Computed values

delafossite ScCuO2 (R-3m) by PBEsol+D3(BJ)-ATM -> V/N 12.3 A^3/atom; vs measured: volume 12.75 Å³/atom (diffraction)
orthorhombic ordered CsPbI1.5Br1.5 (Pmm2) by revPBE -> hole effective mass (harmonic mean over directions) 0.145 m_e